{"compound": "ordered ZnAl₁.₅In₀.₅O₄", "space_group": "R3̄m, rhombohedral", "method": "r2SCAN+D3(BJ)-ATM", "calculated band gap [eV]": 3.5}
{"compound": "chalcopyrite zinc silicon arsenide", "system": "at p = 1.5 GPa", "method": "r²SCAN", "lowest optical phonon at the zone centre (negative if imaginary) [cm⁻¹]": 79.67, "mean electronic relative permittivity": 10.86, "long-wavelength refractive index (mean over directions)": 3.296, "expt.": "ZnSiAs2 (I-42d) at ambient pressure: electronic permittivity = 10.308 (in the basal plane), refractive index = 3.1 (experimental value quoted from a compilation)"}
{"compound": "Rh2PtCu3", "space_group": "Amm2", "method": "r²SCAN", "remark": "without LO-TO splitting", "highest zone-center phonon frequency [cm⁻¹]": 238}
{"compound": "intermetallic Sr₂Cu", "space_group": "I4/mmm, tetragonal", "method": "GGA-PBEsol", "formation energy [eV per atom]": 0.1}
{"compound": "rhombohedral BaTiO3", "space_group": "R3m", "system": "-0.8% biaxial strain in the (11-20) plane", "method": "GGA-PBEsol", "energy relative to the unstrained cell [meV/atom]": 1.410, "mean in-plane stress, positive in tension [GPa]": -2.306}
{"compound": "ordered Pb₂CdSe₀.₅Te₂.₅", "space_group": "P3m1, trigonal", "method": "PET-OMat-S (machine-learned potential)", "volume [Å³ per atom]": 32}
{"compound": "intermetallic Mg₄Pt₃AuGa₂", "space_group": "C2, monoclinic", "method": "r²SCAN", "density [g/cm³]": 9.545, "mean distance to the nearest neighbour [Å]": 2.601, "lattice constant a [Å]": 8.866, "lattice constant b [Å]": 5.482, "lattice constant c [Å]": 8.275, "β of the conventional cell [°]": 118.2}
{"compound": "intermetallic Co₂NiAl", "space_group": "P4/mmm, tetragonal", "method": "optB88-vdW", "calculated band gap [eV]": 0.0}
{"compound": "silver indium gallium telluride (Ag₃In₂GaTe₆)", "space_group": "C2, monoclinic", "method": "LDA", "formation energy [eV per atom]": -0.2}
{"compound": "Zn₆Se₂Te₃S", "space_group": "P1, triclinic", "method": "HSE", "calculated band gap [eV]": 2.1}
{"compound": "Rb₂AsOF₅", "space_group": "I4mm, tetragonal", "method": "HSE06+BSE", "binding energy of the lowest direct exciton [eV]": 2.926, "energy of the lowest bright exciton [eV]": 2.550}
{"compound": "intermetallic Ni₂Cu₂Sn", "space_group": "I4mm, tetragonal", "method": "HSE", "lowest optical phonon at the zone centre (negative if imaginary) [cm⁻¹]": 107.1}
{"compound": "Sn₂V₂CGe₃", "space_group": "Pmm2, orthorhombic", "method": "GGA-PBEsol", "remark": "without LO-TO splitting", "highest zone-center phonon frequency [cm⁻¹]": 669}
{"compound": "B20 PtAl", "space_group": "P213", "system": "+1.6% biaxial strain in the (111) plane", "method": "optPBE-vdW", "volume [Å³ per atom]": 15}
{"compound": "Mg5Y", "space_group": "P2/m", "method": "LDA", "density of states within about 0.4 eV of the Fermi level [states/eV per atom]": 0.630}
{"compound": "intermetallic HfTaIn₄", "space_group": "P4/mmm, tetragonal", "method": "BLYP", "volume [Å³ per atom]": 24}
{"compound": "intermetallic LaSn₂", "space_group": "P3̄m1, trigonal", "system": "constrained to the SrSn₂ lattice", "method": "GGA-PBEsol", "remark": "without LO-TO splitting", "highest zone-center phonon frequency [cm⁻¹]": 126}
{"compound": "intermetallic MgPd₃Ni₂", "space_group": "P3̄m1, trigonal", "method": "GGA-PBEsol", "calculated band gap [eV]": 0.0}
{"compound": "LuZnPO", "space_group": "R-3m", "method": "r²SCAN", "lowest optical phonon at the zone centre (negative if imaginary) [cm⁻¹]": 80.95, "mean electronic relative permittivity": 7.779, "long-wavelength refractive index (mean over directions)": 2.789}
{"compound": "AlB2-type zirconium diboride", "system": "biaxially strained by +1% in the (101̄0) plane", "method": "HSE", "calculated band gap [eV]": 0.0}
{"compound": "Ga₂AlP₂As", "space_group": "P3̄m1, trigonal", "method": "GFN1-xTB (tight binding)", "elastic constant C44 [GPa]": 36.56, "Poisson's ratio (Hill average)": 0.320, "longitudinal speed of sound in a polycrystal [km/s]": 5.162, "transverse speed of sound in a polycrystal [km/s]": 2.657, "elastic Debye temperature [K]": 336.2}
{"compound": "intermetallic BaPdCuGa", "space_group": "R3m, rhombohedral", "system": "biaxially strained by -3% in the (0001) plane", "method": "GGA-PBEsol", "remark": "doubtful", "energy relative to the unstrained cell [meV/atom]": 20.06}
{"compound": "yttrium platinum palladium phosphide (Y₂PtPdP₂)", "space_group": "P6̄m2, hexagonal", "method": "PET-OMat-S (machine-learned potential)", "remark": "without LO-TO splitting", "highest zone-center phonon frequency [cm⁻¹]": 302}
{"compound": "intermetallic LaPdIn₃", "space_group": "I4mm, tetragonal", "method": "MACE-MPA-0 (machine-learned potential)", "formation energy [eV per atom]": -0.6}